Simulation summary

CeAg8Te6 (R-3, No. 148) | r2SCAN+rVV10 | volume 25.7 Å³ per atom
Ti2Ni-type Hf2Co | DFT-r2SCAN | volume 17.8 Å³ per atom
FeCoGe2 (P21) | DFT-r2SCAN | calculated band gap 0.00 eV
lithium aluminum selenide (LiAlSe2) (Pna2_1, No. 33) | DFT-HSE06 | calculated band gap 4.22 eV [experiment: band gap = 3.6 eV (powder, optical band gap)]
Hg2ZnS3 (Cmc21), (310) surface | r2SCAN+rVV10 | surface energy 0.42 J/m²
Ti4In2C (I41/amd) | r2SCAN+DMFT at 600 K with a fixed double counting, paramagnetic | paramagnet's gap by DMFT 0.0 eV | mass enhancement by DMFT 1.31 | electronic heat capacity coefficient γ by DMFT, per formula unit 23.2 mJ/(mol K²) | largest instantaneous local moment along one axis by DMFT 1.61 μB | paramagnet's largest lasting local moment along one axis by DMFT 0.27 μB
rock-salt barium sulfide | diffusion Monte Carlo on cohesion (with LDA's fixed nodes, against r2SCAN+rVV10) | correction by diffusion Monte Carlo to the cohesive energy -0.28 eV per atom
C15 ZrW2, (331) surface | DFT-r2SCAN | surface energy 3.26 J/m²